First-principles data

When Bi substituting for Te (site 6 of 6) in MgCdTe2 in Pmm2 (8.33% Bi) is calculated with HSE06 (remark: doubtful), the calculated maximum gap around the Fermi energy is 1.136 eV.
We ran rVV10 on S on the Se site (SSe) (site 2 of 6) in Bi3InSe6 in P21/m, no. 11 (site fraction 1/24) and found that its calculated maximum gap around the Fermi energy is 0.387 eV and its calculated HOMO-LUMO gap is 0.387 eV. Experiment gives Bi1.5In0.5Se3 (alloy, R-3m) a band gap of 0.6 eV (film, optical).
When P on the Te site (PTe) (site 2 of 3) in Mg2Cd2SeTe3 in C2, no. 5 (site fraction 1/12) is calculated with HSE06, the calculated maximum gap around the Fermi energy is 1.829 eV and the calculated HOMO-LUMO gap is 0.000 eV.
We ran HSE06 on a neutral Pb monovacancy (VPb) (site 1 of 2) in Pb4SnTe5 in Immm, no. 71 (30-atom simulation cell) and found that its calculated maximum gap around the Fermi energy is 0.876 eV and its calculated HOMO-LUMO gap is 0.000 eV. Experiment gives Pb0.8Sn0.2Te (alloy, Fm-3m) a band gap of 0.21 eV (300 K, p-type, electrolyte contact, near-surface region, capacitance-voltage extrapolation).
We ran HSE06 on a neutral Te-on-Se antisite (site 1 of 2) in Zn3Se2Te in P3m1 (24-atom cell) and found that its calculated maximum gap around the Fermi energy is 1.657 eV and its calculated HOMO-LUMO gap is 1.657 eV.
We ran GW (G0W0 from PBEsol) on Sn on the Zr site (SnZr) in cubic zirconium(IV) nitride (site fraction 1/12) and found that its calculated maximum gap around the Fermi energy is 1.587 eV and its calculated HOMO-LUMO gap is 1.587 eV. Experiment gives undoped Zr3N4 (cubic Th3P4 type, I-43d) a band gap of 1.6 eV (direct; spectroscopy combined with theory, soft X-ray spectroscopy).
We ran HSE03 on Co on the Si site (CoSi) (site 4 of 5) in silicon carbide in P3m1, no. 156 (site fraction 1/20) (remark: doubtful) and found that its calculated maximum gap around the Fermi energy is 0.490 eV. As measured, undoped SiC (4H, P63mc) has a band gap of 3.2 eV (298 K).
When P on the O site (PO) (next to 1 Bi) in KBa2BiO5 in Immm, no. 71 (site fraction 1/20) is calculated with DD-RSH-CAM, the calculated maximum gap around the Fermi energy is 2.694 eV, the calculated HOMO-LUMO gap is 2.694 eV, the M_tot per cell is 1 μB and the maximum spin magnetic moment on a single atom is 0.551 μB.